DFT results

| crystal | symmetry | system | theory | calculated E_gap [eV] | observed |
|---|---|---|---|---|---|
| rhombohedral InAlSb2 | R3m | (0001)-plane biaxial strain: +0.75% | PBEsol | 0.37 | - |
| CaH4ZnO4 | - | sheet, biaxially strained in plane by +1% | GLLB-SC | 6.95 | - |
| hexagonal MoZrSe4 | P-6m2 | (0001)-plane biaxial strain: +1% | MS2 | 0.00 | - |
| tetragonal ZnIn2Se4 | I-4 | +2.25% biaxial strain parallel to (001), zero out-of-plane strain | HSE06 | 1.91 | unstrained ZnIn2Se4 (I-4): band gap 1.82 eV |
| ScGe2SbTe5 | P3m1 | - | PBE0 | 1.29 | - |
| LiV2O4 | P2/m | - | r2SCAN | 0.00 | - |
| orthorhombic BaSrZr2O6 | Amm2 | - | LDA | 3.15 | - |
| SnSi5C6 | P3m1 | - | HSE06@PBE | 1.18 | - |
| cubic Mg2Pb | Fm-3m | +3% [001] uniaxial strain | PBEsol | 0.00 | - |
| NaLiAu2Se2 | P4mm | - | MS2 | 0.00 | - |
| MgCd4ZnTe6 | Cm | +1% biaxial strain in the (001) plane | HSE06@PBE | 1.58 | - |
| cubic Sr4SiIBr3 | P-43m | - | PBE | 0.26 | - |
| 4H-ZnS | P6_3mc | - | HSE06@PBE | 3.17 | band gap 3.85 eV (4H) |
| hexagonal B6N5P | P-6m2 | - | GFN1-xTB (tight binding) | 0.00 | - |
| monoclinic Pb2STe | C2/m | R-3m-ordered | r2SCAN | 0.77 | - |
| rhombohedral CrFe3O6 | R3 | (0001)-plane biaxial strain: +2% | PBE | 0.40 | - |